Task: estimate the rev-vdW-DF2 result for trigonal GST147 (+2% biaxial strain parallel to (0001)) (remark: doubtful: the gap is so narrow that the bands may be crossed or inverted).
Answer: calculated Eg^dir 0.077 eV

Task: estimate the PET-MAD-S 1.6 (machine-learned potential) result for MgZnF4 (space group Cmmm) (-1.6% uniaxial deformation along [010]) (remark: without LO-TO splitting).
Answer: top zone-centre optical mode 533 cm⁻¹

Q: What does GGA-PBEsol give for NiAl6 (space group R-3m) (-2.4% biaxial strain parallel to (0001))?
A: The DOS within ~0.2 eV of EF is 0.382 states/eV per atom, the strain energy is 11.04 meV/atom and the mean in-plane stress σ∥ (positive = tensile) is -5.109 GPa.

Q: What does GGA-PBE give for platinum monosilicide (space group Fm-3m)?
A: The E_form is -0.3 eV atom⁻¹.
Experiment gives PtSi (Pnma) a formation enthalpy of -120 kJ/mol (298.15 K).

Q: What does rVV10 give for demicheleite-(Br) (bismuth thiobromide) (remark: doubtful)?
A: The hole effective mass mh* harmonically averaged over directions is 1.073 mₑ.

Task: estimate the GGA-PBE result for CoPtAl2 (space group P4/mmm) (+2% biaxial strain parallel to (001)).
Answer: DOS within ~0.2 eV of EF 0.351 states/eV per atom, mean Fermi velocity ⟨vF⟩ 6.430 10⁵ m/s, spin polarisation near the Fermi level 30.45 %, highest spin moment of any atom 0.764 μB, strain energy 6.459 meV/atom and mean in-plane stress σ∥ (positive = tensile) 4.128 GPa

Task: estimate the GW (G₀W₀@PBE) result for Mg4Se3S (space group Pm-3m) (+3.6% shear strain between [001] and [110]).
Answer: calculated bandgap 2.8 eV

Task: estimate the GGA-PBEsol result for Sr2HfZrO6 (space group Fm-3m).
Answer: relative total energy (Pmna phase taken as zero) 46.44 meV/atom

Task: estimate the GGA-PBE result for TiNiAl2 (space group I4/mmm).
Answer: E_form -0.3 eV atom⁻¹

Task: estimate the PBE+D3(BJ) result for WReSSe3 (space group P3m1) (external pressure of 2 GPa).
Answer: lattice parameter a 3.216 angstrom, cell length c 12.30 angstrom, calculated density 9.632 g cm⁻³, mean NN distance 2.477 angstrom, shortest bond length from Se to its first coordination sphere 2.523 angstrom and longest center-to-vertex distance in the Se coordination polyhedron 2.560 angstrom

Task: estimate the rev-vdW-DF2 result for CoNiI4 (space group C2/m) (+3% biaxial strain parallel to (100)).
Answer: lattice parameter a 12.81 angstrom, unit-cell parameter b 3.993 angstrom, cell length c 6.896 angstrom, calculated density 5.994 g cm⁻³, mean NN distance 2.690 angstrom and shortest bond length from Co to its first coordination sphere 2.659 angstrom

Q: What does revTPSS give for CoCu2In (space group P4/mmm)?
A: The mean Fermi velocity ⟨vF⟩ is 3.403 10⁵ m/s.